First-principles data

r2SCAN+rVV10 gives tetragonal Ga2GeSe (I-42d) a calculated Eg of 0.9 eV.

r2SCAN meta-GGA predicts that the (010) facet of orthorhombic Fe2Pt3Al (Cmmm) has a surface energy per unit area of 2.1 J/m2.

r2SCAN meta-GGA predicts that rhombohedral LaBiO3 (R3c) has a calculated Eg of 3.7 eV.

r2SCAN+rVV10 predicts that monoclinic VIn15Sb8P8 (C2) has a cell volume per atom of 29 A^3/atom.

optB86b-vdW predicts that orthorhombic DyClF2 (Cmcm) has a cell volume per atom of 16 A^3/atom.

r2SCAN meta-GGA gives a neutral N monovacancy (V_N) in cubic AlZr7N8 (Fm-3m) a change in net magnetic moment per vacancy of 0.00 μB.

a hydrogen-like model (on r2SCAN's band mass) gives a F substitutional on O (F_O) in rutile SnO2 (P42/mnm) (remark: a hydrogen-like estimate) an ionisation energy of the defect's deepest level with respect to the nearer band edge (HSE06) of 0.03 eV and a dopant donor ionisation energy from the conduction-band edge calculated with HSE06 of 0.03 eV.

r2SCAN meta-GGA predicts that rhombohedral ZnInAsSe (R3m) has a calculated Eg of 0.6 eV.

r2SCAN+rVV10 gives tetragonal ScHf2Sb (I-4) a Wulff-averaged surface energy of 1.64 J/m2, a surface area fraction of the dominant form on the equilibrium crystal shape of 31 %, a flatness of the Wulff construction of 1, a Wulff shape elongation of 1.09, a particle sphericity from the Wulff construction of 0.96 and a formation energy at a particle size of 5 nm of -0.253 eV per atom.

r2SCAN+rVV10, against HSE06's band edges predicts that a H interstitial defect (H_i) in tetragonal AgCuInGaTe4 (I-4) has an ionization energy of the deepest defect level, measured from the nearer band edge of 0.52 eV, a donor transition level below the conduction band minimum of 0.52 eV, an acceptor level position above Ev of 0.58 eV and a formation energy of H_i⁺ at the VBM of 1.36 eV.

r2SCAN+U+rVV10, without spin-orbit coupling, averaged at 300 K, over all directions predicts that double perovskite Sr2NiUO6 has an average effective mass of holes of 1.55 m₀.

a Pourbaix diagram (r2SCAN, with tabulated energies of ions and oxides) gives monoclinic CaGa2O4 (pH: 7) a Pourbaix decomposition energy at pH 7 and 1.23 V of 0.16 eV per atom, a fraction of atoms, not counting oxygen and hydrogen, that pass into solution or the gas phase at pH 7 and a potential of 1.23 V of 33 % and a PBR based on oxygen-containing solid products (pH 7, 1.23 V) of 0.6.

r2SCAN+rVV10 predicts that the (11-20) surface of CdGaSbS (R3m) has a surface energy per unit area of 0.6 J/m2.

r2SCAN meta-GGA gives the (111) facet of orthorhombic ZrRh (Cmcm) a work function Φ of 3.8 eV.

r2SCAN+rVV10 gives tetragonal RbInTe2 (I4/mcm) an enthalpy of formation of -0.9 eV per atom.

r2SCAN meta-GGA predicts that orthorhombic In2Ti2O7 (Pnma) has a ρ_calc of 5.90 g/cm³, an energy relative to competing phases of 71 meV atom⁻¹ and an E_coh per atom of 5.66 eV per atom.